DFT results

| Compound | Space group | System | Method | Remark | Result | experimental value |
|---|---|---|---|---|---|---|
| GaAl$_5$P$_6$ | P$\bar{4}$m2, No. 115 | at 2 GPa | r2SCAN | doubtful: the differences between the cells may be largely numerical noise or rounding | min. optical phonon freq. at Γ (imag. as negative) 84.34 1/cm | - |
| CaMo$_2$O$_4$ | I4$_1$/amd, No. 141 | - | LDA+U | - | maximum spin magnetic moment on a single atom 2.407 Bohr magnetons | - |
| TiTa2Mo6 | P-31m | - | PET-OMat-S (machine-learned potential) | - | bulk modulus 220 GPa | - |
| Ba$_2$SrCa$_3$As$_6$ | R32, No. 155 | - | HISS | - | computed band gap E$_g$ 0.75 eV | - |
| ordered Cd$_{0.8}$Hg$_{0.2}$S$_{0.2}$Se$_{0.8}$ | R3m, No. 160 | - | r2SCAN | without LO-TO splitting | highest optical phonon frequency at Γ 272 1/cm | - |
| BaHN | I4mm, No. 107 | - | PBEsol | - | bulk modulus 51 GPa | - |
| ordered Mg$_2$Sn$_{0.5}$Ge$_{0.5}$O$_4$ | F$\bar{4}$3m, No. 216 | - | r2SCAN | - | computed band gap E$_g$ 3.33 eV | - |
| K$_2$MgHfTe$_4$ | I$\bar{4}$2m, No. 121 | - | r2SCAN | - | heat of formation -1.11 eV per atom | - |
| CrIr$_3$ | Pm$\bar{3}$m, No. 221 | -1.5% biaxial strain in the (110) plane | PBEsol | - | cell volume per atom 13.2 Å³ per atom | - |
| Ni$_6$Ge$_2$Si | P$\bar{6}$2m, No. 189 | +2% biaxial strain in the (0001) plane | HISS | - | D(E) averaged from about 0.2 eV below to about 0.2 eV above E$_F$ 0.189 states/eV per atom | - |
| CdHfN$_2$ | P3m1, No. 156 | - | HSE06 | - | min. optical phonon freq. at Γ (imag. as negative) 66.65 1/cm | - |
| LuInB2O6 | R-3 | - | r2SCAN | - | cell volume per atom 10.9 Å³ per atom | - |
| ordered Ga$_{0.25}$Al$_{0.75}$P$_{0.75}$Sb$_{0.25}$ | Cm, No. 8 | -3% uniaxial strain along [010] | LDA | - | cell volume per atom 21.5 Å³ per atom | - |
| Ag$_2$HgSiSe$_4$ | I$\bar{4}$2m, No. 121 | - | r2SCAN | - | computed lowest direct band-gap energy E$_{dir}$ 0.387 eV | - |
| RbAgSeTe$_2$ | C2/c, No. 15 | - | PBEsol | without LO-TO splitting | highest optical phonon frequency at Γ 162 1/cm | - |
| CdAlGaSe$_3$Te | P1, No. 1 | -1.5% biaxial strain in the (100) plane | r2SCAN | - | cell volume per atom 27.4 Å³ per atom | - |
| fluorite-type cobalt disilicide | - | +2% biaxial strain in the (001) plane, other dimensions held | r2SCAN | - | electron-phonon resistivity at 300 K 10.4 μΩ-cm | unstrained CoSi2 (Fm-3m): resistivity = 15 μΩ cm (single crystal, 298 K, high residual resistivity from defects) |
| zinc-blende AlP | F-43m | -0.8% biaxial strain in the (111) plane | r2SCAN | - | computed lowest direct band-gap energy E$_{dir}$ 3.993 eV | unstrained AlP (F-43m): smallest direct gap = 3.62 eV |
| K2S2O5 | P21/m | - | HSE06 | - | computed band gap E$_g$ 4.70 eV | - |
| Au3AgZn4 | R-3m | at 5 GPa | r2SCAN+SOC | - | cell volume per atom 15.0 Å³ per atom | - |
| BaFe$_2$PAs | I4mm, No. 107 | - | HSE06 | - | D(E) averaged from about 0.2 eV below to about 0.2 eV above E$_F$ 0.293 states/eV per atom; modulus of rigidity (Hill average) 57.59 GPa; modulus of elasticity (Hill average) 142.6 GPa; C$_{11}$ 212.2 GPa; C$_{12}$ 32.57 GPa; C$_{13}$ 64.46 GPa | - |
| Ca$_5$MgGe$_2$O$_2$ | Imm2, No. 44 | - | r2SCAN | - | mean bond length at the Mg site for 2-fold coordination 2.166 Å | - |
| HfMnPt2 | I4/mmm | - | HSE12s | - | D(E) averaged from about 0.2 eV below to about 0.2 eV above E$_F$ 0.287 states/eV per atom; degree of spin polarisation around E$_F$ -0.78 %; maximum spin magnetic moment on a single atom 4.574 Bohr magnetons | - |
| molybdenum diphosphide (MoP$_2$) | C2/m, No. 12 | -3% biaxial strain in the (001) plane | HSE06 | - | strain energy E$_s$ 35.22 meV per atom; ⟨σ$_∥$⟩ (tension positive) -13.92 GPa | - |
| MgCd$_2$ZnSO$_3$ | Pm, No. 6 | -0.8% uniaxial strain along [010] | HSE06 | - | min. optical phonon freq. at Γ (imag. as negative) 65.34 1/cm | - |
| ZrCrN | P4/nmm, No. 129 | - | MACE-MPA-0 (machine-learned potential) | - | heat of formation -1.10 eV per atom | - |
| Mg2STe | R3m | - | PET-OMat-S (machine-learned potential) | - | cell volume per atom 28.4 Å³ per atom | - |
| tin disulfide (SnS$_2$) | R$\bar{3}$m, No. 166 | +1.5% uniaxial strain along [1-100] | rVV10 | without LO-TO splitting | highest optical phonon frequency at Γ 326 1/cm | unstrained SnS2 (P-3m1): highest zone-centre phonon = 339 cm⁻¹ (single crystal, room-temperature far-infrared reflectivity) |
| ordered Cd$_{0.2}$Hg$_{0.8}$S$_{0.2}$Se$_{0.2}$Te$_{0.6}$ | Cm, No. 8 | - | vdW-DF-cx | - | computed band gap E$_g$ 0.00 eV | - |
| ordered K$_{0.5}$Rb$_{0.5}$TlO | Cm, No. 8 | - | r2SCAN+D3(BJ) | - | low-frequency dielectric constant 9.4 | - |
| Nb$_3$V$_3$C$_2$N$_4$ | P3m1, No. 156 | - | MACE-MPA-0 (machine-learned potential) | - | min. optical phonon freq. at Γ (imag. as negative) 48.40 1/cm | - |
| Ta$_8$Al | I4/mmm, No. 139 | -1% biaxial strain in the (001) plane | EAM (force field) | - | cell volume per atom 18.0 Å³ per atom | - |